At the PET-OMat-S (machine-learned potential) level, Hf₂Ti₂CN₃ (R3m) shows an elastic constant C44 of 166.4 GPa and a ν (Hill average) of 0.241.
At the GGA-PBE level, Co2HfSi2 (I4/mmm) shows a formation enthalpy of -0.74 eV atom⁻¹.
According to HSE06, wurtzite CdTe (P63mc) has a calculated lowest direct bandgap of 1.466 eV. Experimentally, CdTe (P63mc) has a band gap of 1.47 eV (film, UV-Vis absorption).
At the GGA-PBEsol level, neutral antisite P on the Si sublattice (P_Si) in Si₃P₄ (I-43d) (supercell of 28 atoms) shows a density of states within about 0.4 eV of the Fermi energy of 0.252 states/eV per atom.
At the PBE0@PBE level, the neutral S vacancy (V_S) in a sheet of ordered GeS₀.₅Se₀.₅ (supercell of 32 atoms) shows an E_vac − E_VBM of 4.96 eV.
According to HSE06, the (11-20) surface of YInAl2N4 (R3m) (7.8 Å film) has a calculated lowest direct bandgap of 1.751 eV.
According to PBE+D3(BJ), ordered AlP₀.₅As₀.₅(11-20) surface (R3m) (7.9 Å thick film) has a conduction band minimum below the vacuum level of 4.07 eV.
At the GGA-PBE level, Mg substituting for Y in NaYS2 (R-3m) (1 in 7) shows a substitution energy of 3.91 eV.
At the GGA-PBE level, zinc blende Si₀.₅Ge₀.₅(110) surface (F-43m) (H-terminated 7.9 Å slab) (remark: doubtful: it includes the strain energy of another functional's geometry) shows a surface energy referenced to the bulk and molecular H₂ of 0.239 J/m^2.
At the GGA-PBE level, ordered Si₁.₅Ge₀.₅C(100) surface (Imm2) (6.2 Å thick film) shows an E_vac − E_VBM of 5.27 eV.
According to GGA-PBEsol, a neutral In interstitial in chalcopyrite AgInSe2 (I-42d) (32-atom cell, from the pure elements) (remark: doubtful) has an E_form of 1.45 eV.
According to GGA-PBE, a (110) film of CoAl (about 10 Å thick, with Ga for the outermost Al) has a work function φ of 4.82 eV.
At the HSE06 level, the (110) surface of BeTe (F-43m) (7.9 Å film) shows a calculated lowest direct bandgap of 3.083 eV. Experiment gives bulk BeTe (F-43m) a smallest direct gap of 4.1 eV (298 K).
At the GGA-PBE level, the (11-20) surface of In2GaAlP4 (P3m1) (8.1 Å film) shows a conduction band minimum below the vacuum level of 3.76 eV.
According to GGA-PBE, Ga-site Fe (Fe_Ga) (site 2 of 2) in In₂Ga₂As₃Sb (R3m) (1-in-8 replacement) (remark: doubtful: the moment doesn't fit the electron count, so bands are partly filled on this k-mesh) has a net magnetic moment of the simulation cell (spin only) of 3.766 μ_B and a largest single-site spin moment (m_max) of 3.158 μ_B.
At the r²SCAN level, Te-site Sb (Sb_Te) in CdBeSeTe (P3m1) (1-in-9 replacement) (remark: doubtful) shows a net magnetic moment of the simulation cell (spin only) of 0.500 μ_B and a largest single-site spin moment (m_max) of 0.060 μ_B.
According to HSE06@PBE, HfOS(001) surface (P2₁3) (11.3 Å thick film) has an E_vac − E_VBM of 5.74 eV.
According to PET-MAD-S 1.6 (machine-learned potential), ordered Sn₀.₅Ge₀.₃Si₀.₂ (Cm) has a compression modulus of 53 GPa.
At the r²SCAN level, the neutral Nb vacancy (V_Nb) (site 1 of 2) in Ti₄Nb₃Al₉ (P4/mmm) (32-atom cell, μi = μi(pure element)) shows an E_form of 1.78 eV.
According to LAK, RuCoRh (P3m1) has a magnetic moment of 0.80 Bohr magnetons per atom.
At the GGA-PBE level, a 2D form of Ti₃SSe₅ shows a formation enthalpy of -1.03 eV atom⁻¹.
According to PBE+rVV10L, theta-Al₂O₃(001) surface (21.9 Å thick film) has a conduction band minimum below the vacuum level of 3.73 eV. Measurements on Al2O3 (phase not stated) find an electron affinity of 1.92 eV.
At the vdW-DF2 level, S-site Se (Se_S) in HfSTe (P-6m2) (1-in-8 replacement) (remark: doubtful: it includes the strain energy of another functional's geometry) shows a substitution energy of 0.49 eV.
At the r²SCAN level, Sn-site vanadium (site 2 of 3) in HfSn₃O₈ (Pmmm) (1-in-6 replacement) (remark: doubtful) shows a substitution energy of -1.78 eV.